First-principles data

W2YRbO8 (P-3m1) by HSE -> energy of formation -2.58 eV per atom
MnBeF4 (Cmcm) by r2SCAN+U -> energy of formation -3.21 eV per atom
Ba2Se2O7 (P-1) by r²SCAN -> energy of formation -1.94 eV per atom
Co3Fe3As2S (P-62m) by GGA-PBE -> energy of formation -0.13 eV per atom
Mn3KO6 (P21/m) by r²SCAN -> energy of formation -2.01 eV per atom
CuMnAs (P-62m) by r²SCAN -> energy of formation -0.23 eV per atom
Zr2Li2As3 (R-3m), no spin by r²SCAN -> energy of formation -1.11 eV per atom
Rb2SmScSe4 (R-3m) by r2SCAN+rVV10 -> energy of formation -1.93 eV per atom
Au2WNb2 (P4/nmm) by r²SCAN -> energy of formation -0.06 eV per atom
Zn7Ga6 (R-3) by LDA -> energy of formation 0.06 eV per atom
Sn2PtBaAs (I4mm) by GGA-PBE -> energy of formation -0.70 eV per atom
Ga4IrRhLi (P4/mmm) by r²SCAN -> energy of formation -0.52 eV per atom
BaLiAs (P63/mmc) by r²SCAN -> energy of formation -1.18 eV per atom
LuPtSn (P-62m) by r²SCAN -> energy of formation -1.13 eV per atom
BeV2N4 (I-42d) by r²SCAN -> energy of formation -0.83 eV per atom
RbClO3 (R3m) by rev-vdW-DF2 -> energy of formation -0.84 eV per atom [measured: formation enthalpy -402.9 kJ/mol, or -0.8352 eV/atom (298.15 K, National Bureau of Standards evaluation of thermochemical measurements)]
Mg2AlO2(BO3) (P2/m) by r²SCAN -> energy of formation -2.95 eV per atom
Rh2MnMg (Fm-3m) by r²SCAN -> energy of formation -0.47 eV per atom
CuMnTeI (I212121) by r²SCAN -> energy of formation -0.37 eV per atom
RhTiAs (Pnma) by GGA-PBE -> energy of formation -0.88 eV per atom
PbCu(OH)4 (P1) by r²SCAN -> energy of formation -0.98 eV per atom
rock-salt AgF (Fm-3m) by HSE -> energy of formation -1.06 eV per atom [measured: formation enthalpy -205 kJ/mol (at 298 K, from a thermochemical table)]
DyAg2In (Fm-3m) by r²SCAN -> energy of formation -0.42 eV per atom
Sn2Cs3I9 (P3m1) by r2SCAN+rVV10 -> energy of formation -1.07 eV per atom